Simulation summary

With AFQMC on cohesion (against r²SCAN), we obtain for Ag2BeSiO4 in I-4 an AFQMC correction to the cohesive energy of -0.03 eV per atom.
With r2SCAN, we obtain for scheelite-type strontium molybdate in I41/a a volume per atom of 14.6 A^3/atom. In experiments on it, the volume is 14.64 Å³/atom (298 K, diffraction).
Calculations on ZnGaPO in P21 with r²SCAN+rVV10 yield a ΔH_f of -1.05 eV per atom.
Calculations on Mn2Sc2S5 in I-4 with r²SCAN+rVV10 yield a ΔH_f of -1.71 eV per atom.
Calculations on TiMnGe in P-62m (j: 0.73, double counting: fixed, kelvin: 600) with PBEsol+DMFT at 600 K with J = 0.73 eV and a fixed double counting, paramagnetic yield a paramagnetic DMFT band gap of 0.0 eV, a mass renormalisation factor within DMFT of 3.50, a DMFT-calculated electronic heat capacity coefficient per f.u. of 28.3 mJ/(mol K²), a largest PM-state long-lived site magnetic moment along one axis calculated with DMFT of 1.90 Bohr magnetons and a largest equal-time local moment ⟨m_z²⟩^(1/2) from dynamical mean-field theory (DMFT) of 2.66 Bohr magnetons.
Calculations on BiPd2ZrS6 in P21/c with r²SCAN+rVV10 yield a volume per atom of 20.6 A^3/atom.
Calculations on Ti6MnSb in Pm-3 with r2SCAN yield a net spin moment of 0.34 μB per atom.
Calculations on La3Ru2In3 in C2/m with r2SCAN yield a net spin moment of 0.00 μB per atom.